BaCaYNbO6 (F-43m) by GW (G0W0@PBE) => calculated smallest direct gap 4.424 eV
iron indium oxide FeInO3 (R32) by MACE-MPA-0 (machine-learned potential) (remark: not the ground state) => volume 12 Å³/atom [observed: FeInO3 (P63/mmc): volume 11.67 Å³/atom (296 K, diffraction)]
Li2TaNbO6 (I4mm) by PET-OMat-S+D3(BJ) (machine-learned potential) => volume 13 Å³/atom
Pb3Sn3S5Se (Cm), -4.5% biaxial strain in the (001) plane by GGA-PBEsol (remark: doubtful: the cells may differ in a second way, such as a distortion that only some of them made, so their differences needn't come from the stated change) => energy relative to the unstrained cell 26.39 meV/atom
Si2GeSn (P3m1) by SevenNet-l3i5 (machine-learned potential) => volume 25 Å³/atom
Sr2ZrRuO6 (I4/m) by AM05 (remark: doubtful: it includes the strain energy of another functional's geometry) => formation energy -2.6 eV/atom
TiW intermetallic (Cmmm), -3% biaxial strain in the (001) plane by EAM (force field) => volume 16 Å³/atom
NaScHf2O6 (Pmm2), on the lattice of NaLuHf2O6 by GGA-PBEsol (remark: doubtful) => hole mass (harmonic mean over directions) 1.769 m_e